Calculated properties

formula; space group; functional; result; observed
Ra2EuUO6; P2_1/c, #14; r²SCAN; "plasma energy ħω_p 0.17 eV; root mean square (RMS) electron velocity on the Fermi surface 0.11 ×10⁵ m/s; ρ_0λ product 206 ×10⁻¹⁶ Ω m²; minimum plasma energy ħω_p 0.09 eV; largest principal plasma frequency 0.22 eV; ρλ along the most favorable axis 147 ×10⁻¹⁶ Ω m²"; -
Nb14WAl; P4/mmm, #123; r²SCAN; "plasma energy ħω_p 5.38 eV; root mean square (RMS) electron velocity on the Fermi surface 4.22 ×10⁵ m/s; ρ_0λ product 7.49 ×10⁻¹⁶ Ω m²; minimum plasma energy ħω_p 5.32 eV; largest principal plasma frequency 5.52 eV; ρλ along the most favorable axis 7.03 ×10⁻¹⁶ Ω m²"; -
BaCa4Ag5; P4/mmm, #123; r²SCAN; "plasma energy ħω_p 4.69 eV; root mean square (RMS) electron velocity on the Fermi surface 5.69 ×10⁵ m/s; ρ_0λ product 14.4 ×10⁻¹⁶ Ω m²; minimum plasma energy ħω_p 4.26 eV; largest principal plasma frequency 4.89 eV; ρλ along the most favorable axis 12.9 ×10⁻¹⁶ Ω m²"; -
HoV6Sn6; P6/mmm; r²SCAN; "plasma energy ħω_p 1.92 eV; root mean square (RMS) electron velocity on the Fermi surface 3.08 ×10⁵ m/s; ρ_0λ product 44.5 ×10⁻¹⁶ Ω m²; minimum plasma energy ħω_p 1.67 eV; largest principal plasma frequency 2.03 eV; ρλ along the most favorable axis 40.7 ×10⁻¹⁶ Ω m²"; -
Y3Rh4As4; Immm, #71; r²SCAN; "plasma energy ħω_p 2.51 eV; root mean square (RMS) electron velocity on the Fermi surface 3.35 ×10⁵ m/s; ρ_0λ product 28.3 ×10⁻¹⁶ Ω m²; minimum plasma energy ħω_p 1.87 eV; largest principal plasma frequency 3.23 eV; ρλ along the most favorable axis 18.4 ×10⁻¹⁶ Ω m²"; -
DyRuSi; Pnma, #62; r²SCAN; "plasma energy ħω_p 2.89 eV; root mean square (RMS) electron velocity on the Fermi surface 2.70 ×10⁵ m/s; ρ_0λ product 17.7 ×10⁻¹⁶ Ω m²; minimum plasma energy ħω_p 2.06 eV; largest principal plasma frequency 3.59 eV; ρλ along the most favorable axis 12.7 ×10⁻¹⁶ Ω m²"; -
Mg2Ga3Al3; Pmmm; r²SCAN; "plasma energy ħω_p 9.38 eV; root mean square (RMS) electron velocity on the Fermi surface 13.2 ×10⁵ m/s; ρ_0λ product 7.68 ×10⁻¹⁶ Ω m²; minimum plasma energy ħω_p 9.30 eV; largest principal plasma frequency 9.51 eV; ρλ along the most favorable axis 7.60 ×10⁻¹⁶ Ω m²"; -
Mg4Al3; P6_3/m, #176; r²SCAN; "plasma energy ħω_p 6.71 eV; root mean square (RMS) electron velocity on the Fermi surface 8.71 ×10⁵ m/s; ρ_0λ product 10.4 ×10⁻¹⁶ Ω m²; minimum plasma energy ħω_p 6.65 eV; largest principal plasma frequency 6.83 eV; ρλ along the most favorable axis 9.74 ×10⁻¹⁶ Ω m²"; -
NiIn2SnTe; P4/mmm, #123; r²SCAN+rVV10; "plasma energy ħω_p 2.86 eV; root mean square (RMS) electron velocity on the Fermi surface 6.06 ×10⁵ m/s; ρ_0λ product 37.8 ×10⁻¹⁶ Ω m²; minimum plasma energy ħω_p 2.62 eV; largest principal plasma frequency 3.30 eV; ρλ along the most favorable axis 29.3 ×10⁻¹⁶ Ω m²"; -
bcc In; -; r²SCAN; "plasma energy ħω_p 10.73 eV; root mean square (RMS) electron velocity on the Fermi surface 16.3 ×10⁵ m/s; ρ_0λ product 7.06 ×10⁻¹⁶ Ω m²"; In (I4/mmm): plasma energy 10.9 eV (unrestricted Drude plus two-Lorentz fit)
Co3Ni2Pd; C2/m, #12; r²SCAN; "plasma energy ħω_p 5.65 eV; root mean square (RMS) electron velocity on the Fermi surface 4.18 ×10⁵ m/s; ρ_0λ product 9.51 ×10⁻¹⁶ Ω m²; minimum plasma energy ħω_p 5.45 eV; largest principal plasma frequency 5.90 eV; ρλ along the most favorable axis 8.59 ×10⁻¹⁶ Ω m²"; -
NbAlB4; P6/mmm, #191; r²SCAN; "plasma energy ħω_p 4.72 eV; root mean square (RMS) electron velocity on the Fermi surface 8.14 ×10⁵ m/s; ρ_0λ product 18.5 ×10⁻¹⁶ Ω m²; minimum plasma energy ħω_p 4.05 eV; largest principal plasma frequency 5.03 eV; ρλ along the most favorable axis 16.4 ×10⁻¹⁶ Ω m²"; -
ScZrS2; R3m; r²SCAN; "plasma energy ħω_p 3.56 eV; root mean square (RMS) electron velocity on the Fermi surface 3.58 ×10⁵ m/s; ρ_0λ product 14.3 ×10⁻¹⁶ Ω m²; minimum plasma energy ħω_p 3.21 eV; largest principal plasma frequency 4.18 eV; ρλ along the most favorable axis 10.1 ×10⁻¹⁶ Ω m²"; -
BaSrPd2As4; Amm2, #38; r²SCAN; "plasma energy ħω_p 4.07 eV; root mean square (RMS) electron velocity on the Fermi surface 6.91 ×10⁵ m/s; ρ_0λ product 21.9 ×10⁻¹⁶ Ω m²; minimum plasma energy ħω_p 2.24 eV; largest principal plasma frequency 5.16 eV; ρλ along the most favorable axis 15.1 ×10⁻¹⁶ Ω m²"; -
Ho5Tl3; I4/mcm; r²SCAN; "plasma energy ħω_p 1.27 eV; root mean square (RMS) electron velocity on the Fermi surface 2.04 ×10⁵ m/s; ρ_0λ product 70.5 ×10⁻¹⁶ Ω m²; minimum plasma energy ħω_p 1.16 eV; largest principal plasma frequency 1.45 eV; ρλ along the most favorable axis 54.9 ×10⁻¹⁶ Ω m²"; -
CaCo6Ga6; Immm, #71; r²SCAN; "plasma energy ħω_p 3.88 eV; root mean square (RMS) electron velocity on the Fermi surface 4.40 ×10⁵ m/s; ρ_0λ product 16.2 ×10⁻¹⁶ Ω m²; minimum plasma energy ħω_p 3.18 eV; largest principal plasma frequency 4.65 eV; ρλ along the most favorable axis 11.6 ×10⁻¹⁶ Ω m²"; -
CaIr3Ge2; P6/mmm, #191; r²SCAN; "plasma energy ħω_p 5.93 eV; root mean square (RMS) electron velocity on the Fermi surface 7.75 ×10⁵ m/s; ρ_0λ product 11.9 ×10⁻¹⁶ Ω m²; minimum plasma energy ħω_p 3.19 eV; largest principal plasma frequency 9.23 eV; ρλ along the most favorable axis 5.32 ×10⁻¹⁶ Ω m²"; -
ErAu; Cmcm, #63; r²SCAN; "plasma energy ħω_p 4.05 eV; root mean square (RMS) electron velocity on the Fermi surface 4.74 ×10⁵ m/s; ρ_0λ product 15.2 ×10⁻¹⁶ Ω m²; minimum plasma energy ħω_p 3.75 eV; largest principal plasma frequency 4.29 eV; ρλ along the most favorable axis 13.8 ×10⁻¹⁶ Ω m²"; -
ZrPt4Al3; R-3m, #166; r²SCAN; "plasma energy ħω_p 4.57 eV; root mean square (RMS) electron velocity on the Fermi surface 6.41 ×10⁵ m/s; ρ_0λ product 17.1 ×10⁻¹⁶ Ω m²; minimum plasma energy ħω_p 3.90 eV; largest principal plasma frequency 4.88 eV; ρλ along the most favorable axis 15.6 ×10⁻¹⁶ Ω m²"; -
Ni8GaGe2; C2/m, #12; r²SCAN; "plasma energy ħω_p 4.24 eV; root mean square (RMS) electron velocity on the Fermi surface 3.29 ×10⁵ m/s; ρ_0λ product 9.83 ×10⁻¹⁶ Ω m²; minimum plasma energy ħω_p 4.03 eV; largest principal plasma frequency 4.50 eV; ρλ along the most favorable axis 8.76 ×10⁻¹⁶ Ω m²"; -
CaRu4B4; P4_2/nmc, #137; r²SCAN; "plasma energy ħω_p 3.35 eV; root mean square (RMS) electron velocity on the Fermi surface 2.45 ×10⁵ m/s; ρ_0λ product 11.5 ×10⁻¹⁶ Ω m²; minimum plasma energy ħω_p 2.98 eV; largest principal plasma frequency 3.51 eV; ρλ along the most favorable axis 10.5 ×10⁻¹⁶ Ω m²"; -
YCdCr2O8; I-4m2; r²SCAN+U; "plasma energy ħω_p 0.36 eV; root mean square (RMS) electron velocity on the Fermi surface 1.05 ×10⁵ m/s; ρ_0λ product 442 ×10⁻¹⁶ Ω m²; minimum plasma energy ħω_p 0.33 eV; largest principal plasma frequency 0.41 eV; ρλ along the most favorable axis 335 ×10⁻¹⁶ Ω m²"; -
LaIrPdGe2; P4/nmm; r²SCAN; "plasma energy ħω_p 4.37 eV; root mean square (RMS) electron velocity on the Fermi surface 5.18 ×10⁵ m/s; ρ_0λ product 13.8 ×10⁻¹⁶ Ω m²; minimum plasma energy ħω_p 2.72 eV; largest principal plasma frequency 5.00 eV; ρλ along the most favorable axis 10.7 ×10⁻¹⁶ Ω m²"; -
LaPtCuGe2; P4/nmm; r²SCAN; "plasma energy ħω_p 5.07 eV; root mean square (RMS) electron velocity on the Fermi surface 7.02 ×10⁵ m/s; ρ_0λ product 14.3 ×10⁻¹⁶ Ω m²; minimum plasma energy ħω_p 3.92 eV; largest principal plasma frequency 5.55 eV; ρλ along the most favorable axis 12.1 ×10⁻¹⁶ Ω m²"; -